Simulation summary

formula; space group; case; experiment; method; remark; result
Y2CuZn; P4/mmm; -; -; MACE-MPA-0 (machine-learned potential); without LO-TO splitting; ω_max(Γ) 136 cm-1
AlRh2NiC; P4/mmm; -; -; HISS; -; calculated energy gap 0.00 eV
ReMo2Se2Te4; P-6m2; -; -; r2SCAN+rVV10; -; formation energy per atom -0.23 eV atom⁻¹
ordered In0.6Al0.4P; I-4m2; -; In0.6Al0.4P (alloy, P63mc): band gap 2.23 eV (nanostructure, 300 K, photoluminescence); HSE06; -; calculated minimum direct band gap 2.056 eV
BaSrSe2O6; R-3; -; -; PBEsol; doubtful; conduction-band effective mass 1.77 m0
tetragonal perovskite KNbO3; -; -3% uniaxial deformation along [001]; unstrained KNbO3 (orthorhombic perovskite, Amm2): highest zone-centre phonon 602 cm⁻¹ (ceramic, 300 K, Raman scattering); HSE06; without LO-TO splitting; ω_max(Γ) 611 cm-1
CsScCdF6; P312; -; -; HSE06; -; "lattice parameter along the a axis 5.848 Å; mass density 3.578 g/cm^3; mean nearest-neighbor separation 2.166 Å"
TiRh4Zn2Ge; P4/mmm; -; -; r2SCAN; -; resistivity ρ at 300 K 12.2 μΩ·cm
inverse perovskite Ti3InN; -; -; -; MS-B86bl; -; formation energy per atom -0.85 eV atom⁻¹
SnHfO3; R3m; -; -; LDA; -; atomic volume 13.6 Å3/atom
InGaBSb3; Cc; -; -; r2SCAN; -; atomic volume 26.4 Å3/atom
Mg5S3SeTe; Imm2; [100]–[010] shear strain: +4.5%; -; PBEsol; -; ε(0) 7.3